First-principles data

SevenNet-l3i5 (machine-learned potential) run on Zr3TiC (space group Pm-3m, No. 221) finished: lowest optical phonon at the zone centre (negative if imaginary) = 90.25 cm⁻¹
PBEsol+D3 run on Sr4As2O (space group I4mm, No. 107) finished: volume = 26 Å³ per atom
HSE06 run on Mg2Hg3Se3Te2 (space group R3m, No. 160), +3% equibiaxial strain in (0001) finished: energy relative to the unstrained cell = 13.29 meV/atom, mean in-plane stress, positive in tension = 2.241 GPa
HSE06 run on CaLaAuCu (space group Amm2, No. 38) finished: volume = 26 Å³ per atom
PET-OMat-S (machine-learned potential) run on Li2NaInCl6 (space group R3, No. 146), -2.4% equibiaxial strain in (10-10) (remark: without LO-TO splitting) finished: highest zone-center phonon = 278 cm⁻¹
PBEsol run on Sr2Rh3Sn (space group R-3m, No. 166) finished: resistivity times mean free path, ρλ (in the basal plane) = 18.86 10⁻¹⁶ Ω m², resistivity times mean free path, ρλ (along c) = 12.14 10⁻¹⁶ Ω m², Poisson's ratio (Hill average) = 0.312, longitudinal speed of sound in a polycrystal = 4.444 km/s, transverse speed of sound in a polycrystal = 2.325 km/s, elastic Debye temperature = 285.2 K
HSEsol+SOC run on Sn3S3Se2Te (space group P3m1, No. 156) finished: density of states within about 0.2 eV of the Fermi level = 0.130 states/eV per atom
rigid-ion Morse (force field) run on MgZrTiO5 (space group Cmc21, No. 36) finished: volume = 13 Å³ per atom
PBEsol run on Zn2CdHgS3Se (space group Pm, No. 6), +2.4% equibiaxial strain in (001) finished: lowest optical phonon at the zone centre (negative if imaginary) = 30.11 cm⁻¹
r2SCAN run on ordered Ge0.25Si0.75 (space group P-4m2, No. 115), pressure: 0.5 GPa (remark: without LO-TO splitting) finished: highest zone-center phonon = 498 cm⁻¹; vs measured: Ge0.25Si0.75 (diamond-type random alloy, Fd-3m): highest zone-centre phonon = 502 cm⁻¹ (film, 300 K, Raman scattering)
PBEsol run on Ca2PtP (space group Amm2, No. 38) finished: formation energy = -1.0 eV per atom
r2SCAN run on InAl3PAs3 (space group Pmm2), at 8 GPa (remark: without LO-TO splitting) finished: highest zone-center phonon = 458 cm⁻¹